Calculated properties

SCAN+rVV10 run on (10-10) trigonal Pb2SnS2Te surface (space group P-3m1, #164), 3.7 Å slab (remark: doubtful: the cell's symmetry or starting geometry may have kept it from a lower structure) finished: ionization potential (IP) = 4.16 eV
LDA run on (100) tetragonal Ca4PbTe5 surface (space group I4/mmm, #139), 9.0 Å slab finished: ionization potential (IP) = 4.53 eV
HSE06+D3 run on rhombohedral zirconium disulfide (ZrS2) (space group R-3m, #166), two-dimensional (2D) nanosheet, thickness of 3 layers finished: ionization potential (IP) = 7.06 eV; vs experiment: ZrS2 (P-3m1): ionisation energy 6.9 eV (single crystal, (001) face, photoemission threshold)
r2SCAN+SOC run on K2Pd3Te4 (space group Fmmm), (001) surface, 20.2 Å film finished: ionization potential (IP) = 3.66 eV
r2SCAN+rVV10 run on CrGe2F6 (space group P-1), sheet, 2 layers finished: ionization potential (IP) = 3.90 eV
r2SCAN run on (11-20) trigonal BaFeTeO6 surface (space group P312, #149), 10.2 Å slab finished: ionization potential (IP) = 6.58 eV
HSE06 run on (100) tetragonal SrGaAlSe4 surface (space group P4/nbm, #125), 7.7 Å slab finished: ionization potential (IP) = 6.76 eV
HSE06 run on (11-20) trigonal Cs2SiH6 surface (space group P-3m1, #164), 8.6 Å slab finished: ionization potential (IP) = 4.40 eV
HISS run on CdHg2Zn2Se5 (space group R3m), (11-20) surface, 6.3 Å film finished: ionization potential (IP) = 6.34 eV
PBEsol run on (010) orthorhombic BaAu2GeTe4 surface (space group I222, #23), 11.9 Å slab finished: ionization potential (IP) = 4.92 eV
r2SCAN run on (010) monoclinic GaAl3N2P2 surface (space group Cm, #8), 5.2 Å slab finished: ionization potential (IP) = 5.55 eV
r2SCAN run on monoclinic strontium orthogermanate (Sr2GeO4) (space group P21/m, #11), (100) slab, 10.8 Å slab finished: ionization potential (IP) = 5.92 eV
MS-PBEl run on monoclinic MnRhCl6 (space group C2, #5), two-dimensional (2D) nanosheet, 1L nanosheet finished: ionization potential (IP) = 6.55 eV
HSE06@PBE run on (100) orthorhombic Zn2CdO3 surface (space group Cmc21, #36), 10.1 Å slab finished: ionization potential (IP) = 7.69 eV
r2SCAN run on (100) tetragonal Cd2SnSiP4 surface (space group I-4, #82), 5.8 Å slab finished: ionization potential (IP) = 4.95 eV
PBEsol run on (11-20) rhombohedral Mg2Pb2SnS5 surface (space group R3m, #160), 3.9 Å slab finished: ionization potential (IP) = 5.20 eV